First-principles data

1. BiSbAs2 [R3m, no. 160], Ge(Sb) defect, substitution level 1/7: vdW-DF2 density of states within about 0.4 eV of the Fermi energy 0.177 states/eV per atom
2. WTaSe2Te2 [P3m1, no. 156]: rVV10 density of states within about 0.4 eV of the Fermi energy 0.445 states/eV per atom
3. dysprosium iron copper oxide DyFe4Cu3O12 [Im-3, no. 204]: r2SCAN meta-GGA density of states within about 0.4 eV of the Fermi energy 0.489 states/eV per atom, spin polarization near EF -46.78 %, maximum local spin moment 4.873 μB
4. Ca2PdAl3 intermetallic [P63/mmc, no. 194]: DFT (PBEsol) density of states within about 0.4 eV of the Fermi energy 0.441 states/eV per atom
5. CaMgScIn intermetallic [F-43m, no. 216], Hf(Sc) defect, substitution level 1/8: SOGGA density of states within about 0.4 eV of the Fermi energy 0.713 states/eV per atom
6. lanthanum palladium copper germanide La2PdCu3Ge4 [P-4m2, no. 115], V(Ge)⁰ defect (site 2 of 3), 30 atoms per supercell: SOGGA density of states within about 0.4 eV of the Fermi energy 0.465 states/eV per atom
7. Y6RhIn2 intermetallic [P-62m, no. 189], Xe(i)⁰ defect, 27 atoms per supercell: r2SCAN meta-GGA density of states within about 0.4 eV of the Fermi energy 0.975 states/eV per atom
8. L12 Ni3Fe [Pm-3m], Ge substituting for Ni, 1 in 24: r2SCAN meta-GGA density of states within about 0.4 eV of the Fermi energy 0.671 states/eV per atom, spin polarization near EF -57.54 %, maximum local spin moment 3.228 μB
9. CaPuO4 [R-3m], neutral Ca-on-Pu antisite, 24-atom cell: r2SCAN meta-GGA (remark: doubtful) density of states within about 0.4 eV of the Fermi energy 0.177 states/eV per atom, spin polarization near EF 88.25 %
10. rhodium nickel silicide Rh4NiSi2 [R-3m, no. 166], V(Rh)⁰ defect (5-fold site), 28 atoms per supercell: r²SCAN+rVV10 density of states within about 0.4 eV of the Fermi energy 0.710 states/eV per atom
11. Ti4RuNi3 intermetallic [P4/mmm, no. 123], Mo(Ru) defect, substitution level 1/4: HISS density of states within about 0.4 eV of the Fermi energy 0.722 states/eV per atom
12. tantalum niobium tin arsenide Ta2Nb10Sn3As [Pmmm, no. 47], Sb(Sn) defect (next to 12 Nb), substitution level 1/6: DFT (PBEsol) density of states within about 0.4 eV of the Fermi energy 0.948 states/eV per atom
13. TaMoSiC3 [P3m1]: r²SCAN+SOC density of states within about 0.4 eV of the Fermi energy 0.449 states/eV per atom
14. tungsten trisulphide [P6/mmm, no. 191]: vdW-DF2 density of states within about 0.4 eV of the Fermi energy 0.523 states/eV per atom
15. zirconium tantalum silicide Zr3TaSi2 [Fmm2, no. 42]: SCAN+rVV10 density of states within about 0.4 eV of the Fermi energy 0.439 states/eV per atom
16. L21 AlFeCo2: OFR2 density of states within about 0.4 eV of the Fermi energy 0.287 states/eV per atom, spin polarization near EF 41.77 %, maximum local spin moment 2.756 μB [lab value: CoFe0.5Al0.5 (Pm-3m): ordered moment = 2.68 μB (film, 10 nm, for Fe, 300 K, XMCD sum rules)]